PET-OMAD-S (machine-learned potential) predicts that 2H-Ag (-0.5% [0001] uniaxial strain) has a lowest optical phonon at the zone centre (negative if imaginary) of 73.67 cm⁻¹.

DFT (LDA) gives InGaNSb in P3m1 a volume of 21.0 Å³/atom.

PET-OMat-S (machine-learned potential) gives Ta<sub>4</sub>NbHfC<sub>4</sub> in C2/m a formation energy of -0.71 eV/atom.

MACE-MPA-0 (machine-learned potential) predicts that Mg<sub>3</sub>CdHgSSe<sub>4</sub> in Pm (under biaxial strain of +2.4% in the (001) plane) has a volume of 28.5 Å³/atom.

GFN1-xTB (tight binding) predicts that GeC in R-3m has a calculated band gap of 1.33 eV.

PET-OMat-S (machine-learned potential) gives Sc<sub>2</sub>Ta<sub>2</sub>Al<sub>3</sub> in P6/mmm (+1% (0001) biaxial strain, out-of-plane dimension fixed) an energy relative to the unstrained cell of 3.069 meV/atom and a mean in-plane stress, positive in tension of 2.607 GPa.

In the lab, unstrained AlAs (zincblende, F-43m) shows a smallest direct gap of 3.03 eV (300 K, excitonic gap, high impurity content, photoluminescence). AM05 gives AlAs in F-43m (in the AlP lattice) a calculated smallest direct gap of 3.086 eV.

DFT (LDA) predicts that TiSiO<sub>4</sub> in P-6m2 (+1% [1-100] uniaxial strain) (remark: doubtful) has a hole mass (harmonic mean over directions) of 1.690 m_e.

DFT-PBE predicts that Cd<sub>2</sub>CrO<sub>4</sub> in I4/mmm has a volume of 11.9 Å³/atom.

PET-OMAD-S (machine-learned potential) predicts that HgZnS<sub>2</sub> in R3m has a lowest optical phonon at the zone centre (negative if imaginary) of 39.56 cm⁻¹.

GW (G₀W₀@PBE) predicts that HfZrO4 in P-4m2 (+1.6% uniaxial strain along [110], other dimensions held) has a calculated smallest direct gap of 5.826 eV.

Experimentally, GeS (Pnma) has a smallest direct gap of 1.59 eV (single crystal, 295 K, photoreflectance). DFT (LDA) predicts that orthorhombic GeS in Pnma has a calculated smallest direct gap of 1.073 eV.

DFT-PBE gives Cr<sub>3</sub>MnGaAl in P4mm a formation energy of -0.10 eV/atom.

GFN1-xTB (tight binding) predicts that W<sub>3</sub>ZrSe<sub>8</sub> in Pmm2 (-1% [001] uniaxial strain) has a volume of 19.9 Å³/atom.

mBJ+SOC gives In<sub>4</sub>GaBN<sub>6</sub> in Cm a calculated band gap of 1.56 eV.

PET-MAD-S 1.6 (machine-learned potential) predicts that Ga<sub>2</sub>NP in P3m1 (-1.2% [0001] uniaxial strain) has a lowest optical phonon at the zone centre (negative if imaginary) of 100.8 cm⁻¹.

DFT-PBE predicts that Ta<sub>3</sub>NiGa<sub>2</sub>B in Fd-3m has a lattice constant a of 11.72 Å.

DFT (r2SCAN) gives Zr<sub>3</sub>Hf<sub>3</sub>N<sub>8</sub> in Imm2 a calculated band gap of 1.12 eV.

vdW-DF2 gives Cr2Ni3Zn in P4/mmm a density of states within about 0.4 eV of the Fermi level of 0.983 states/eV per atom and a spin polarisation near the Fermi level of 4.31 %.

DFT-PBEsol gives ZrTiO4 in I-4m2 (-2% biaxial strain in the (001) plane) a volume of 12.6 Å³/atom.

DFT-PBEsol gives LaCu<sub>3</sub>Pt<sub>2</sub> in P6/mmm (-1.6% [1-100] uniaxial strain) a density of states within about 0.2 eV of the Fermi level of 0.270 states/eV per atom, an energy relative to the unstrained cell of 2.089 meV/atom and a uniaxial stress, positive in tension of -2.498 GPa.

As measured, NiAl (Pm-3m) has a volume of 11.96 Å³/atom (diffraction). DFT (LDA) gives NiAl in R-3m a volume of 11.8 Å³/atom.

BLYP gives Nb4CN3 in Amm2 (P-6m2 order) a density of states within about 0.4 eV of the Fermi level of 0.339 states/eV per atom.

DFT-PBEsol gives scheelite SrWO<sub>4</sub> (uniaxial strain ∥ [001]: +3.6%, transverse dimensions constant) an electron effective mass of 2.71 m_e.

DFT-PBEsol gives TiNb<sub>2</sub>CN<sub>2</sub> in Imm2 (+0.75% [001] uniaxial strain) a longest distance from Nb to its first shell of neighbours of 2.229 Å and a mean transverse strain of -0.197 %.

GLLB-SC gives a sheet of Sn2SeTe (+2% biaxial strain in its plane) (remark: doubtful) an electron effective mass of 0.12 m_e.

DFT (LDA) gives TiWC<sub>2</sub> in R-3m a lowest optical phonon at the zone centre (negative if imaginary) of 135.4 cm⁻¹.

PET-OMat-S (machine-learned potential) predicts that RuCo<sub>2</sub>IrSi<sub>8</sub> in R3m has a shear modulus (Hill average) of 49.15 GPa, a Young's modulus (Hill average) of 133.3 GPa, an elastic constant C11 of 208.4 GPa, an elastic constant C12 of 106.5 GPa, an elastic constant C13 of 132.0 GPa and an elastic constant C33 of 238.8 GPa.

DFT (LDA) gives AlB<sub>5</sub>N<sub>6</sub> in Cm (+2.4% (001) biaxial strain, out-of-plane dimension fixed) a calculated band gap of 4.62 eV.

rVV10 gives Hf<sub>3</sub>TaSe<sub>7</sub>Te in P3m1 (-3% [0001] uniaxial strain) a volume of 25.1 Å³/atom.

SevenNet-l3i5 (machine-learned potential) predicts that NiAg in R-3m (+0.5% [0001] uniaxial strain) has a volume of 14.7 Å³/atom.

DFT (LDA) gives D03 Fe<sub>3</sub>Al (at a pressure of 10 GPa) a volume of 10.5 Å³/atom.